Crystal & Space group & Theory & Remark & Result & experimental value \\
\hline
BaSr2Ca10 & Fmmm & r2SCAN meta-GGA & - & net magnetic moment μ 0.00 μ_B/atom & - \\
ZnPtTi2 & I4/mmm, no. 139 & r2SCAN meta-GGA & - & Drude plasma frequency 5.31 eV; rms Fermi velocity ⟨v_F²⟩^(1/2) 4.85 ×10⁵ m/s; figure of merit ρ0λ 8.99 ×10⁻¹⁶ Ω m²; minimum plasma frequency 5.22 eV; highest plasma frequency ωp in any direction 5.50 eV; ρ × λ (best axis) 8.59 ×10⁻¹⁶ Ω m² & - \\
Fe9Rh7 & Pm-3m & r2SCAN meta-GGA & - & unscreened Drude plasma energy 5.14 eV; position of the lowest plasmon resonance 8.64 eV; fraction of incident sunlight absorbed by an opaque specimen 40 %; light transmittance τv of a 10 nm layer 15 %; average interband dielectric loss factor ε″ over the 800–2500 nm band 29 & - \\
C20H20S2 & P-1 & HSE06 hybrid DFT & - & calculated band gap Eg 3.37 eV & - \\
UZnCsSe3 & Cmcm, no. 63 & r2SCAN+rVV10 shifted to the HSE06 gap & - & index of refraction along a at a wavelength of 589 nm 2.21; refractive index along the b axis at 589 nm 2.31; n (E ∥ c, λ = 589 nm) 2.74 & - \\
Sr2Pd2Sn3 & C2/m & r2SCAN meta-GGA & - & average QTAIM atomic volume of Sr 20.5 Å³; average QTAIM atomic volume of Pd 25.0 Å³; average QTAIM atomic volume of Sn 28.8 Å³ & - \\
PtYbGe2 & Immm, no. 71 & r2SCAN meta-GGA & - & reflectance at a wavelength of 450 nm 44 %; reflectance at a wavelength of 550 nm 47 %; reflectance at a wavelength of 633 nm 49 %; reflectance at a wavelength of 650 nm 49 % & - \\
Ag5Ca4Si3 & Cm, no. 8 & r2SCAN meta-GGA & - & E_f -0.40 eV/atom & - \\
LaIrCN & P4/nmm & r2SCAN meta-GGA & - & Drude plasma frequency 4.43 eV; rms Fermi velocity ⟨v_F²⟩^(1/2) 6.30 ×10⁵ m/s; figure of merit ρ0λ 16.3 ×10⁻¹⁶ Ω m²; minimum plasma frequency 4.17 eV; highest plasma frequency ωp in any direction 4.55 eV; ρ × λ (best axis) 15.2 ×10⁻¹⁶ Ω m² & - \\
Sc4S & R-3m, no. 166 & r2SCAN meta-GGA & - & modulus of rigidity 36.1 GPa; Young's modulus 91.3 GPa; Poisson's ratio 0.27; crystal density 3.08 g/cc; bulk modulus under hydrostatic loading 65.3 GPa; elastic anisotropy (universal index) 1.7 & - \\
Au2La6NS & P21/c, no. 14 & r2SCAN+rVV10 & - & La 5d partial density of states at the Fermi level per eV per La atom 0.94; La 4f partial density of states at the Fermi level per eV per La atom 0.088; Au 5d partial density of states at the Fermi level per eV per Au atom 0.074; N 2p partial density of states at the Fermi level per eV per N atom 0.063; S 3p partial density of states at the Fermi level per eV per S atom 0.038 & - \\
AgMnScCl6 & P-31c & r2SCAN+U & - & net magnetic moment μ 0.00 μ_B/atom & - \\
CeNaCs2Br6 & Fm-3m, no. 225 & r2SCAN+U & - & number of electrons in occupied 5p states per Cs atom 6.0; Cs 5p-band center vs. VBM (occupied states) -8.14 eV; number of electrons in occupied 5d states per Ce atom 1.7; number of electrons in occupied 4f states per Ce atom 1.2; Ce 4f-band center vs. VBM (occupied states) -0.17 eV; number of electrons in occupied 4p states per Br atom 5.6 & - \\
MnY3Ca3S8 & R-3m, no. 166 & r2SCAN meta-GGA & - & shortest Mn–S distance 2.66 Å; shortest Y–S distance 2.75 Å; shortest Ca–S distance 2.81 Å & - \\
tantalum ditelluride (TaTe2) & Pnma, no. 62 & r2SCAN+rVV10 & - & bulk resistivity times mean free path along the axis where the product is largest 79.2 ×10⁻¹⁶ Ω m² & - \\
Sc4GeSeS2 & P2/m & r2SCAN meta-GGA & - & shortest Sc–S distance 2.60 Å; shortest Sc–Ge distance 2.65 Å; shortest Sc–Se distance 2.72 Å & - \\
NpBa3KS6 & R-3c, no. 167 & r2SCAN+rVV10 & - & potassium electric field gradient (Vzz) -2.94 ×10²¹ V/m²; ηQ(K) 0.00; size of the K NMR quadrupolar coupling CQ 4.28 MHz; K NQR frequency ν_NQR (highest line) 2.14 MHz; barium electric field gradient (Vzz) -7.50 ×10²¹ V/m²; ηQ(Ba) 0.26 & - \\
SnNiTeO6 & P-31c, no. 163 & r2SCAN+U & - & tellurium electric field gradient (Vzz) 4.23 ×10²¹ V/m²; ηQ(Te) 0.00; oxygen electric field gradient (Vzz) -12.1 ×10²¹ V/m²; ηQ(O) 0.69; size of the O NMR quadrupolar coupling CQ 7.46 MHz; O NQR frequency ν_NQR (highest line) 2.08 MHz & - \\
hcp scandium & - & r2SCAN meta-GGA & metallic, and in good metals electrons carry most of the heat & κe (Wiedemann–Franz, 300 K) 13 W/m-K; Pugh's ductility index (B/G) 1.54; P-wave velocity VP 5.97 km s⁻¹; transverse sound velocity 3.52 km s⁻¹; average sound velocity 3.91 km s⁻¹; characteristic Debye temperature Θ 398 K; amorphous limit of the lattice thermal conductivity 0.85 W/m-K & longitudinal speed of sound = 5.57 km/s (polycrystal, transducer transit time), transverse speed of sound = 3.07 km/s, Debye temperature = 346 K (compiled low-temperature limit) \\
copper(II) hexafluorozirconate (CuZrF6) & C2/m, no. 12 & HSE06 hybrid DFT & - & calculated Eg^dir 4.79 eV & - \\
Co4Fe & I4/mmm, no. 139 & r2SCAN meta-GGA & - & modulus of rigidity 106 GPa; Young's modulus 271 GPa; Poisson's ratio 0.27; crystal density 8.67 g/cc; bulk modulus under hydrostatic loading 201 GPa; elastic anisotropy (universal index) 1.0 & - \\
SnCaNaK & F-43m, no. 216 & HSE06 hybrid DFT & - & calculated band gap Eg 1.10 eV & - \\
BaSr2Ga4 & Immm & r2SCAN meta-GGA & - & Drude plasma frequency 2.42 eV; rms Fermi velocity ⟨v_F²⟩^(1/2) 2.91 ×10⁵ m/s; figure of merit ρ0λ 27.3 ×10⁻¹⁶ Ω m²; minimum plasma frequency 1.95 eV; highest plasma frequency ωp in any direction 3.06 eV; ρ × λ (best axis) 16.7 ×10⁻¹⁶ Ω m² & - \\
Ag2GeSbTe4 & P2/m, no. 10 & r2SCAN+rVV10 & - & calculated band gap Eg 0.00 eV & - \\
Sr2Te3O8 & C2/c & r2SCAN meta-GGA & - & average QTAIM atomic volume of Sr 17.8 Å³; average QTAIM atomic volume of Te 22.9 Å³; average QTAIM atomic volume of O 18.1 Å³ & - \\
BiBa4OTe & Cmcm, no. 63 & r2SCAN+rVV10 & - & Drude plasma frequency 1.98 eV; rms Fermi velocity ⟨v_F²⟩^(1/2) 2.82 ×10⁵ m/s; figure of merit ρ0λ 37.5 ×10⁻¹⁶ Ω m²; minimum plasma frequency 1.30 eV; highest plasma frequency ωp in any direction 2.35 eV; ρ × λ (best axis) 28.3 ×10⁻¹⁶ Ω m² & - \\
UOSeBr & R3m, no. 160 & r2SCAN+rVV10 & - & number of electrons in occupied 6d states per U atom 1.9; U 6d-band center vs. VBM (occupied states) -3.93 eV; number of electrons in occupied 5f states per U atom 2.7; U 5f-band center vs. VBM (occupied states) -1.34 eV; number of electrons in occupied 2p states per O atom 4.5; O 2p-band center vs. VBM (occupied states) -4.52 eV & - \\
InPd2Tm2 & P4/mbm, no. 127 & r2SCAN meta-GGA & - & number of electrons in occupied 5d states per Tm atom 2.0; barycentre of the filled part of the Tm 5d band referenced to the Fermi energy -2.57 eV; number of electrons in occupied 4d states per Pd atom 9.3; barycentre of the filled part of the Pd 4d band referenced to the Fermi energy -3.52 eV; number of electrons in occupied 5s states per In atom 1.2; barycentre of the filled part of the In 5s band referenced to the Fermi energy -5.75 eV & - \\
C11H14N2O3Pt & P-1, no. 2 & r2SCAN+rVV10 & - & shortest H–O distance 1.03 Å; shortest H–C distance 1.08 Å; shortest C–O distance 1.23 Å; shortest N–C distance 1.30 Å; shortest Pt–C distance 1.97 Å & - \\
Ag2SbAsSe4 & Imma, no. 74 & HSE06 hybrid DFT & - & calculated fundamental gap including spin–orbit effects 0.00 eV & - \\
C8H16N2O8S2 & P21/c, no. 14 & r2SCAN+rVV10 & - & number of electrons in occupied 2p states per C atom 2.8; C 2p-band center vs. VBM (occupied states) -4.55 eV; number of electrons in occupied 1s states per H atom 0.6; H 1s-band center vs. VBM (occupied states) -5.07 eV; number of electrons in occupied 2p states per O atom 4.9; O 2p-band center vs. VBM (occupied states) -2.97 eV & - \\
Np3SrBa2N8 & R3m, no. 160 & r2SCAN shifted to the HSE06 gap & - & n∞ 2.72; high-frequency relative permittivity 7.39; index of refraction n for 589 nm light 3.16; static electronic birefringence 0.480; optical birefringence at 589 nm 0.798; photon energy at which the direct absorption coefficient reaches 1 μm⁻¹ 2.13 eV & - \\